{"formula": "monoclinic hafnium oxide", "sg": "P2₁/c, no. 14", "experiment": "formation enthalpy = -1144.7 kJ/mol, or -3.9547 eV/atom (monoclinic, 298 K)", "xc": "MS2", "ΔE_f [eV atom⁻¹]": -3.57}
{"formula": "tetragonal zircon bismuth vanadate", "experiment": "BiVO4 (C2/c): bulk modulus = 150 GPa", "xc": "rVV10", "incompressibility [GPa]": 116}
{"formula": "rocksalt potassium fluoride", "experiment": "longitudinal speed of sound = 4.651 km/s (rock salt, 298 K, Hill average of single-crystal constants, ultrasonic pulse), transverse speed of sound = 2.59 km/s (at 298 K), Debye temperature = 336 K (calorimetric, low-temperature limit)", "xc": "DFT (r2SCAN)", "longitudinal elastic wave velocity [km/s]": 4.82, "v_T [km/s]": 2.66, "Debye temperature θ_D [K]": 325}
{"formula": "monoclinic KSb", "sg": "P2₁/c, no. 14", "experiment": "formation enthalpy = -83 kJ/mol (298 K, thermochemical tables)", "xc": "DFT (PBEsol)", "ΔE_f [eV atom⁻¹]": -0.42}
{"formula": "rutile (titanium dioxide)", "experiment": "a = 4.6 Å (rutile)", "xc": "RPBE", "cell parameter a [Å]": 4.688, "lattice parameter c [Å]": 2.979}
{"formula": "monoclinic GdCOB", "sg": "Cm, no. 8", "xc": "LAK", "theoretical smallest direct gap [eV]": 4.98}
{"formula": "CeRu4P12", "sg": "Im-3", "xc": "RPBE", "magnetization M [μ_B/atom]": 0.00}
{"formula": "BaHgS2", "sg": "Pmc21", "xc": "DFT (r2SCAN)", "ΔE_f [eV atom⁻¹]": -1.37}
{"formula": "spinel zinc thiochromite", "xc": "r2SCANh", "elastic stiffness coefficient c33 [GPa]": 148, "elastic stiffness coefficient c44 [GPa]": 58.1, "elastic stiffness coefficient c66 [GPa]": 58.1}
{"formula": "monoclinic InKS₂", "sg": "C2/c, no. 15", "xc": "HSE06+D3", "cell parameter a [Å]": 10.876, "unit-cell parameter b [Å]": 10.874, "lattice parameter c [Å]": 14.864, "β [°]": 103.21}
{"formula": "orthorhombic calcium tantalum oxynitride", "sg": "Pmc2₁, no. 26", "xc": "optB88-vdW", "V/N [Å3/atom]": 12.4}
{"formula": "stibnite antimony trisulfide", "experiment": "bulk modulus = 26.9 GPa (pressure-volume equation of state)", "xc": "vdW-DF3-opt2", "incompressibility [GPa]": 32}
{"formula": "C15 Ir₂La", "xc": "DFT (PBE)", "ΔE_f [eV atom⁻¹]": -0.70}
{"formula": "CaTi2O4-type magnesium chromite", "experiment": "MgCr2O4 (Fd-3m): volume = 10.32 Å³/atom (293 K, diffraction)", "xc": "r2SCAN+rVV10", "V/N [Å3/atom]": 9.2}
{"formula": "hexagonal tantalum diboride", "experiment": "Debye temperature = 545 K", "xc": "r2SCANh", "Debye temperature θ_D [K]": 662}
{"formula": "L12 trinickel silicide", "experiment": "formation enthalpy = -149 kJ/mol (298 K)", "xc": "BEEF-vdW", "ΔE_f [eV atom⁻¹]": -0.42}
{"formula": "cubic lanthanum hexaboride", "sg": "Pm-3m, no. 221", "experiment": "formation enthalpy = -400.4 kJ/mol (298 K, solution calorimetry in Pt)", "xc": "vdW-DF2", "ΔE_f [eV atom⁻¹]": -0.55}
{"formula": "cubic zirconium carbide", "experiment": "volume = 12.98 Å³/atom (298 K, diffraction)", "xc": "r2SCAN-L", "V/N [Å3/atom]": 13.0}
{"formula": "orthorhombic neodymium gallate", "experiment": "smallest direct gap = 6.29 eV (generalized ellipsometry)", "xc": "B3LYP", "remark": "4f levels left out", "theoretical smallest direct gap [eV]": 5.56}
{"formula": "orthorhombic palladium diselenide", "sg": "Pbca, no. 61", "experiment": "volume = 21.20 Å³/atom (diffraction)", "xc": "revPBE+D3", "V/N [Å3/atom]": 19.3}
{"formula": "orthorhombic perovskite thulium orthoferrite", "experiment": "a = 5.576, b = 7.584, c = 5.251 Å (diffraction, on the paper's own axes)", "xc": "revPBE+D3", "cell parameter a [Å]": 5.596, "unit-cell parameter b [Å]": 7.560, "lattice parameter c [Å]": 5.193}
{"formula": "half-Heusler hafnium nickel tin", "experiment": "shear modulus = 65.9 GPa (half-Heusler, isotropic polycrystal, printed as c44, RUS), Young's modulus = 161.1 GPa (half-Heusler, polycrystal, hot-pressed, RUS), Poisson's ratio = 0.223 (half-Heusler, polycrystal, RUS)", "xc": "rev-vdW-DF2", "G_iso [GPa]": 79.5, "effective isotropic Young modulus Y [GPa]": 199, "Poisson's ratio of a randomly oriented polycrystal": 0.251, "elastic stiffness coefficient c11 [GPa]": 250, "elastic stiffness coefficient c12 [GPa]": 75.1, "elastic stiffness coefficient c13 [GPa]": 75.1}
{"formula": "magnesite (MgCO3)", "sg": "R-3c", "xc": "r2SCAN0", "theoretical smallest direct gap [eV]": 9.05}
{"formula": "K2FeGe3Se8", "sg": "P21", "xc": "vdW-DF3-opt2", "ΔE_f [eV atom⁻¹]": -0.50}
{"formula": "orthorhombic Cu₂RbS₄V", "sg": "Ama2, no. 40", "experiment": "volume = 22.71 Å³/atom (293 K, diffraction)", "xc": "PBE+U", "V/N [Å3/atom]": 24.0}
{"formula": "Mn2SiO4", "sg": "Pnma", "experiment": "Debye temperature = 533 K (single crystal, from elastic constants, mean sound speed from measured single-crystal elastic constants)", "xc": "hybrid DFT (HSE06)", "Debye temperature θ_D [K]": 521}
{"formula": "BiO(IO3)", "sg": "Pca21", "experiment": "a = 5.658, b = 11.039, c = 5.748 Å (296 K, diffraction, on the paper's own axes)", "xc": "RPBE", "cell parameter a [Å]": 5.957, "unit-cell parameter b [Å]": 11.720, "lattice parameter c [Å]": 6.013}
{"formula": "thenardite (sodium sulfate)", "sg": "Fddd, no. 70", "case": "single point on the r2SCAN geometry", "experiment": "refractive index = 1.477 (at 589 nm, 293 K), size of the birefringence = 0.015 (thenardite, single crystal, at 589 nm)", "xc": "r2SCAN with independent particles and G0W0's gap, at long wavelengths", "refractive index": 1.46, "double refraction": 0.0103}
{"formula": "Y3Ga5O12", "sg": "Ia-3d", "experiment": "optical gap = 5.93 eV (8 K, host exciton peak)", "xc": "hybrid DFT (HSE06)", "theoretical bandgap energy [eV]": 5.36}
{"formula": "monoclinic chromium(II) fluoride", "sg": "P2₁/c, no. 14", "xc": "B3LYP", "remark": "in its own antiferromagnetic order", "magnetization M [μ_B/atom]": 0.00}
{"formula": "cubic bismuth germanate", "sg": "I-43d, no. 220", "experiment": "electronic permittivity = 4.33 (at room temperature, by infrared reflectivity, on a single crystal)", "xc": "DFT (r2SCAN)", "ion-clamped dielectric constant": 4.20}
{"formula": "B1 cesium hydride", "experiment": "volume = 32.40 Å³/atom (diffraction)", "xc": "PBEsol, at 300 K with vibrations, on the crystal relaxed again in that", "V/N [Å3/atom]": 32.4}